Calculated properties

nickel monosilicide (space group Fm-3m) was studied in PBE, where its density equals 5.409 g/cm3, its ⟨d_NN⟩ equals 2.371 Å, its length of lattice vector a equals 4.741 Å and its smallest separation between any nickel atom and another atom equals 2.371 Å. Experiment gives NiSi (B31 (MnP type), Pnma) a density of 5.86 g/cm³.
antifluorite magnesium plumbide (uniaxial [001] strain of +3%, laterally clamped) was studied in PW91, where its min. optical phonon freq. at Γ (imag. as negative) equals 156.9 1/cm.
Ba2LaTaO6 (space group R-3) (+3% biaxial strain in the (0001) plane) was studied in HSE06@PBE, where its computed minimum direct energy gap equals 5.143 eV.
Ga8Te2Se5S (space group Pm) was studied in MACE-MPA-0+D3(BJ) (machine-learned potential), where its average volume per atom equals 25.7 Å3/atom.
Within r2SCAN, ε-iron monosilicide (space group P2_13) (under an applied pressure of 8 GPa) (remark: without LO-TO splitting) is found to have a maximum zone-center phonon frequency (no LO-TO splitting) of 511 1/cm. In the lab, FeSi (cubic B20, P213) at ambient pressure shows a highest zone-centre phonon of 436 cm⁻¹ (Raman scattering).
Cs2HgGeCl6 (space group Amm2) (+1.5% [001] uniaxial strain) was studied in r2SCAN (remark: doubtful: the gap is so narrow that the bands may be crossed or inverted), where its computed minimum direct energy gap equals 2.025 eV.
iron disilicide (space group Fmmm) (at the lattice parameters of FeGe2) was studied in PBE, where its near-Fermi-level density of states (DOS, window half-width ≈ 0.4 eV) equals 0.369 states/eV per atom and its highest spin moment of any atom equals 1.466 Bohr magnetons.
Within PBEsol, Sn3Ge5 (space group P3m1) (+0.75% [11-20] uniaxial strain) is found to have an average volume per atom of 27.2 Å3/atom.
Mg5S3SeTe (space group Imm2) was studied in LDA, where its conduction-band effective mass equals 0.21 mₑ.
In2NP (space group Pmn21) was studied in PET-OMat-S (machine-learned potential), where its average volume per atom equals 20.7 Å3/atom.
Within PBE+U, rhombohedral bismuth ferrite (space group R3c) (under biaxial strain of +0.75% in the (0001) plane) is found to have a computed minimum direct energy gap of 2.186 eV.
Within PET-OMat-S (machine-learned potential), HfTi3Si3Ge (space group Pm) is found to have an average volume per atom of 15.8 Å3/atom.
cubic perovskite lanthanum titanium trioxide was studied in r2SCAN, where its near-Fermi-level density of states (DOS, window half-width ≈ 0.2 eV) equals 0.414 states/eV per atom.
LaAl4 (space group I4/mmm) was studied in LDA (VWN), where its near-Fermi-level density of states (DOS, window half-width ≈ 0.2 eV) equals 0.498 states/eV per atom.
In5Al3N8 (space group P3m1) (-1.6% biaxial strain in the (0001) plane) was studied in PBE, where its computed minimum direct energy gap equals 0.262 eV.
Bi2TiAlO6 (space group R3) was studied in PBEsol, where its average volume per atom equals 11.6 Å3/atom.
Within PBE, Rh3Se8 (space group R-3) is found to have an average volume per atom of 20.4 Å3/atom. Experiment gives it a volume of 19.29 Å³/atom (diffraction).
Nb3CP2 (space group P-3m1) was studied in PBEsol, where its density equals 6.860 g/cm3, its ⟨d_NN⟩ equals 2.363 Å, its length of lattice vector a equals 3.290 Å, its cell length c equals 9.109 Å and its ⟨d⟩ from the P site to its 6 NNs equals 2.560 Å.
Within HSE06, Ruddlesden-Popper barium orthoplumbate (space group I4/mmm) is found to have a computed minimum direct energy gap of 2.737 eV.
Within PBEsol, half-Heusler NbCoSb (space group F-43m) (remark: without LO-TO splitting) is found to have a maximum zone-center phonon frequency (no LO-TO splitting) of 232 1/cm.
Sn2SiGeO8 (space group P1) (under biaxial strain of +1.6% in the (010) plane) was studied in PBEsol, where its length of lattice vector a equals 5.310 Å, its cell parameter along the b axis equals 5.236 Å, its cell length c equals 9.293 Å, its density equals 3.490 g/cm3, its ⟨d_NN⟩ equals 1.783 Å and its minimum distance from Ge to its nearest neighbors equals 1.747 Å.
Within MACE-MPA-0+D3(BJ) (machine-learned potential), GaB5N4P2 (space group Amm2) (remark: doubtful: it relaxed to a cell whose proportions differ from the given one's by over 8%; without LO-TO splitting) is found to have a maximum zone-center phonon frequency (no LO-TO splitting) of 1220 1/cm.
Within PET-OMat-S (machine-learned potential), Al2Au (space group Fm-3m) (at the lattice parameters of Al2Cu) is found to have a bulk modulus K of 182 GPa.
NbWS3Se (space group P3m1) (under biaxial strain of -1% in the (0001) plane) was studied in optB88-vdW, where its near-Fermi-level density of states (DOS, window half-width ≈ 0.2 eV) equals 0.458 states/eV per atom.
BaCaTi2O6 (space group Pmm2) was studied in PBE, where its ΔH_f equals -3.13 eV atom⁻¹.
Within PBE, LaFePtSi2 (space group I-4m2) is found to have a length of lattice vector a of 4.088 Å, a cell length c of 10.31 Å, a density of 8.596 g/cm3 and a ⟨d_NN⟩ of 2.557 Å.
TiVSi2 (space group R-3m) was studied in PBEsol, where its average volume per atom equals 15.0 Å3/atom.
Within SCAN, TlInAs2 (space group P4/mmm) (remark: doubtful: it includes the strain energy of another functional's geometry) is found to have a ΔH_f of 0.12 eV atom⁻¹.
Within PBEsol, full-Heusler FeCo2In (under an applied pressure of 9 GPa) is found to have an avg. Fermi velocity v_F of 5.847 10⁵ m/s and a highest spin moment of any atom of 2.759 Bohr magnetons.
Within PBE, Na3Ag2 (space group P4/mmm) is found to have a near-Fermi-level density of states (DOS, window half-width ≈ 0.2 eV) of 0.286 states/eV per atom.
KAgAl2F8 (space group Cmmm) was studied in PBEsol, where its average volume per atom equals 12.6 Å3/atom.
LiInBr2I2 (space group P2/m) was studied in MACE-MPA-0+D3(BJ) (machine-learned potential), where its bulk modulus K equals 18 GPa.